DFT results

| compound | symmetry | case | expt. | functional | volume [Å³ per atom] |
|---|---|---|---|---|---|
| IrSb3 | Im-3 | -1.6% strain applied along the [111] axis | unstrained IrSb3 (Im-3): volume 24.76 Å³/atom (diffraction) | DFT-r2SCAN | 25.2 |